Computed values

| Compound | Symmetry | Case | Theory | Remark | Result | measured |
|---|---|---|---|---|---|---|
| Hf₄ZnSn | P4/mmm | 1/1 superlattice | DFT (PBEsol) | - | atomic volume 20 Å³/atom | - |
| 2H delafossite CuGaO₂ | - | - | MACE-MPA-0 (machine-learned potential) | - | atomic volume 11 Å³/atom | CuGaO2 (R-3m): volume = 11.32 Å³/atom (diffraction) |
| NiAs-type AlAs | P6₃/mmc | - | HSE06 hybrid DFT | - | density of states within about 0.4 eV of the Fermi energy 0.163 states/eV per atom | - |
| Hf₂CoPt | P2₁/m | - | r2SCAN meta-GGA | - | density of states within about 0.4 eV of the Fermi energy 0.685 states/eV per atom | - |
| Ca₂In₂S₅ | - | 2D form, parallel bilayer, S-on-In stacking | HSE06+D3 | - | valence band maximum below the vacuum level 6.2 eV | - |
| ScCoB2 | Amm2 | - | r2SCAN meta-GGA | doubtful: it relaxed to a cell whose proportions differ from the given one's by over 8% | shear sound speed (polycrystalline) 3.952 km/s; θD from the mean sound velocity 578.1 K | - |
| BaSr3In4As4 | I4mm | - | HISS | - | density of states within about 0.4 eV of the Fermi energy 0.191 states/eV per atom | - |
| ZrTiPt2Si4 | C2/m | 2 + 2 superlattice | HSE06 hybrid DFT | - | density of states within about 0.4 eV of the Fermi energy 0.206 states/eV per atom | - |